Simulation summary

Calculations on EuBi₃ [P4/mmm, no. 123] with DFT-LDA (remark: doubtful) yield a density of states within about 0.4 eV of the Fermi level of 0.562 states/eV per atom. With r2SCAN meta-GGA, we obtain for Nb3TaO8 [C222] (remark: doubtful) a density of states within about 0.4 eV of the Fermi level of 0.186 states/eV per atom. Calculations on HfNi12Ga3 [P4/mmm] (+2% biaxial strain in the (001) plane) with DFT-LDA (remark: doubtful) yield a density of states within about 0.4 eV of the Fermi level of 0.763 states/eV per atom. Calculations on ordered PdGe₀.₂₅Si₀.₇₅ [Pmc2₁, no. 26] (on the lattice of Ni4GeSi3) with DFT (PBE) yield a density of states within about 0.4 eV of the Fermi level of 0.197 states/eV per atom. With DFT-LDA, we obtain for IrAgO₃ [Fd3̄m, no. 227] a density of states within about 0.4 eV of the Fermi level of 0.680 states/eV per atom. Calculations on In₃Ga₃N₄As₂ [P3m1, no. 156] (+1% biaxial strain in the (10-10) plane, other dimensions held) with WC yield a density of states within about 0.4 eV of the Fermi level of 0.083 states/eV per atom. Calculations on Al₆Te₇ [P2₁/m, no. 11] (on the lattice of Al6Se7) with DFT-LDA yield a density of states within about 0.4 eV of the Fermi level of 0.228 states/eV per atom. With DFT-LDA, we obtain for Pt₂Pd₂GeSi [Cm, no. 8] a density of states within about 0.4 eV of the Fermi level of 0.324 states/eV per atom. Calculations on Sm-type Li with PBE+D3 yield a density of states within about 0.4 eV of the Fermi level of 0.459 states/eV per atom, a shear modulus (Hill average) of 5.93 GPa, a Young's modulus (Hill average) of 15.67 GPa, an elastic constant C11 of 23.62 GPa, an elastic constant C12 of 13.54 GPa and an elastic constant C13 of 6.70 GPa. In experiments on Li (Im-3m), the shear modulus is 4.4 GPa (Voigt-Reuss-Hill average of measured elastic constants) and the Young's modulus is 7.82 GPa (acoustic pulse-echo). With DFT (PBEsol), we obtain for CaPb₉Co₂ [P6/mmm, no. 191] a density of states within about 0.4 eV of the Fermi level of 0.729 states/eV per atom, a spin polarisation near the Fermi level of -21.73 % and a largest spin moment on one atom of 0.740 μB. Calculations on In₂Al₄N₃Sb₃ [P3m1, no. 156] with r2SCAN+SOC yield a density of states within about 0.4 eV of the Fermi level of 0.252 states/eV per atom. With PBE+rVV10L, we obtain for HfOs₂ Laves phase a density of states within about 0.4 eV of the Fermi level of 0.874 states/eV per atom. With optB86b-vdW, we obtain for PtFe [R3̄m, no. 166] (remark: not the ground state) a density of states within about 0.4 eV of the Fermi level of 1.247 states/eV per atom and a largest spin moment on one atom of 2.451 μB. In experiments on PtFe (P4/mmm), the ordered moment is 2.8 μB (for Fe, by neutron diffraction, on a bulk sample). Calculations on Nb2WMoS8 [Pmm2] with RPBE yield a density of states within about 0.4 eV of the Fermi level of 0.427 states/eV per atom. Calculations on Ru₂CoNiSi₈ [C2/m, no. 12] (+2% biaxial strain in the (001) plane, other dimensions held) with DFT-LDA yield a density of states within about 0.4 eV of the Fermi level of 0.265 states/eV per atom. With revTPSS, we obtain for WMoGe₂Si₂ [Cm, no. 8] (-2% biaxial strain in the (010) plane) a density of states within about 0.4 eV of the Fermi level of 0.171 states/eV per atom. With DFT (PBE), we obtain for TiVC₂ [P4/mmm, no. 123] a density of states within about 0.4 eV of the Fermi level of 0.430 states/eV per atom and an energy relative to the R-3m order of 22.95 meV/atom. Calculations on hexagonal MnPtGa [P6₃/mmc, no. 194] (spins alternating (10-10) planes) with DFT (PBE) yield a density of states within about 0.4 eV of the Fermi level of 0.614 states/eV per atom, a largest spin moment on one atom of 3.467 μB and an energy relative to the ferromagnetic start of 42.08 meV per Mn atom. Calculations on LiNbSO [Pm] with DFT (PBEsol) yield a density of states within about 0.4 eV of the Fermi level of 0.382 states/eV per atom. Calculations on TiNb₅CN₅ [P3m1, no. 156] (at 8 GPa) with r2SCAN meta-GGA yield a density of states within about 0.4 eV of the Fermi level of 0.407 states/eV per atom. With DFT (PBE), we obtain for Mn₂Cd₂N [Cmmm, no. 65] a density of states within about 0.4 eV of the Fermi level of 0.602 states/eV per atom and a largest spin moment on one atom of 3.029 μB. With DFT-LDA, we obtain for Hf₂TiN₃ [C2/m, no. 12] a density of states within about 0.4 eV of the Fermi level of 0.341 states/eV per atom. Calculations on Ta3VC4 [Cmmm] with DFT (PBEsol) yield a density of states within about 0.4 eV of the Fermi level of 0.383 states/eV per atom and an energy relative to the P21/m order of 0.162 meV/atom. Calculations on ordered W₀.₂₅Mo₀.₇₅N [P6̄m2, no. 187] with DFT-LDA yield a density of states within about 0.4 eV of the Fermi level of 0.395 states/eV per atom and an energy relative to the P-3m1 order of -0.183 meV/atom. Calculations on Ti₆CN₅ [C2/m, no. 12] (+2.25% biaxial strain in the (100) plane) with DFT (PBE) yield a density of states within about 0.4 eV of the Fermi level of 0.387 states/eV per atom, an energy relative to the unstrained cell of 16.25 meV/atom and a mean in-plane stress, positive in tension of 11.71 GPa. With r2SCAN meta-GGA, we obtain for HfNb₃O₈ [Immm, no. 71] (-2.4% biaxial strain in the (001) plane) a density of states within about 0.4 eV of the Fermi level of 0.351 states/eV per atom, an energy relative to the unstrained cell of 28.08 meV/atom and a mean in-plane stress, positive in tension of -16.47 GPa. Calculations on Ge₃Si₈C [Cm, no. 8] (-1.5% uniaxial strain along [100]) with LDA+SOC yield a density of states within about 0.4 eV of the Fermi level of 0.086 states/eV per atom. With DFT-LDA, we obtain for PtPd [Fd3̄m, no. 227] (remark: doubtful) a density of states within about 0.4 eV of the Fermi level of 1.591 states/eV per atom. With DFT (PBE), we obtain for Y₃Pd₄ [R3̄, no. 148] a density of states within about 0.4 eV of the Fermi level of 0.523 states/eV per atom. With AM05, we obtain for Al₃V₃N₈ [P6̄, no. 174] (+2.25% shear strain between [1-100] and [0001]) (remark: doubtful) a density of states within about 0.4 eV of the Fermi level of 0.164 states/eV per atom. Calculations on ZrP₂ [Pnma, no. 62] (-0.5% uniaxial strain along [010]) with DFT-LDA (remark: doubtful: the average over energy may be far from the value at the Fermi level itself, and can even change the other way) yield a density of states within about 0.4 eV of the Fermi level of 0.179 states/eV per atom. Calculations on TiV2MoN4 [P-3m1] (P-3m1 order with 18% unlike pairs) with DFT (PBEsol) yield a density of states within about 0.4 eV of the Fermi level of 0.335 states/eV per atom and an energy relative to the P3m1 order with 9% unlike pairs of -17.46 meV/atom.